DFT results

rhombohedral NiPdO3 in R-3, no. 148
functional: r2SCAN+U
largest atomic magnetic moment: 1.65 μB
μ0M: 0.00 T
energy gain of the FM state over the most stable alternative spin configuration: -5.3 meV per magnetic atom

tetragonal rubidium hexafluorobismuthate (RbBiF6) in P4_2/mcm, no. 132
functional: PBE0
magnetic moment: 0.00 Bohr magnetons per atom

hexagonal potassium hexafluorochromate(IV) (K2CrF6) in P6_3mc, no. 186
functional: r2SCAN+rVV10
remark: the magnetic order is undecided
magnetic moment: 0.22 Bohr magnetons per atom

rhombohedral Ti2FeIrSb2 in R3m, no. 160
functional: r2SCAN meta-GGA
energy of antiparallel relative to parallel spins with identical cell and atomic positions: 0.5 meV per magnetic atom
change in the magnetic energy difference (antiparallel minus parallel) per 1% volume increase: -0.14 meV per magnetic atom
FM/AFM ratio of local magnetic moment magnitudes: 0.90
excess volume ΔV/V of the FM configuration over the antiparallel configuration: -0.03 %

monoclinic Gd2Ni5Cu8Al4 in C2/m, no. 12
functional: r2SCAN meta-GGA
atomic volume: 13.6 Å³ per atom

Ba2BiNbO6 in R-3
functional: HSE06 hybrid DFT
formation energy per atom: -2.50 eV atom⁻¹

monoclinic Tl3Fe2Br2Cl7 in Cm, no. 8
functional: r2SCAN+U+rVV10
theoretical minimum direct band gap: 1.94 eV

monoclinic SrAlSbTe4 in P2_1/m, no. 11
functional: r2SCAN meta-GGA
atomic volume: 36.8 Å³ per atom

rhombohedral MoCo3 in R-3m, no. 166
functional: r2SCAN meta-GGA
atomic volume: 11.5 Å³ per atom
observed: MoCo3 (P63/mmc): volume = 11.69 Å³/atom (diffraction)

tetragonal Th3O4TeSe in I4mm, no. 107
functional: r2SCAN meta-GGA
formation energy per atom: -3.42 eV atom⁻¹

orthorhombic MgSnP2 in Pna2_1, no. 33
functional: an optimally tuned hybrid (PBE-based)
tuned SR EXX fraction: 23.1 %
second central moment of the Wannier function used in the tuning procedure: 2.82 Å²

tetragonal YSc3Ge in I4/mmm, no. 139
functional: r2SCAN meta-GGA
formation energy per atom: -0.44 eV atom⁻¹

orthorhombic potassium tin iodide (KSnI3) in Cmcm, no. 63
functional: r2SCAN meta-GGA
bulk modulus B: 17 GPa

Ge2O3(OH)Cl in P1
functional: r2SCAN+D4
magnetic moment: 0.00 Bohr magnetons per atom

tetragonal K3Cu2FeO4 in P4_2/n, no. 86
functional: r2SCAN meta-GGA
atomic volume: 19.4 Å³ per atom

tetragonal Mn2PtGe in P4/mmm, no. 123
functional: r2SCAN meta-GGA
largest atomic magnetic moment: 3.87 μB
μ0M: 0.00 T
unsigned degree of spin polarisation at EF: 0.0 %
energy gain of the FM state over the most stable alternative spin configuration: -123.3 meV per magnetic atom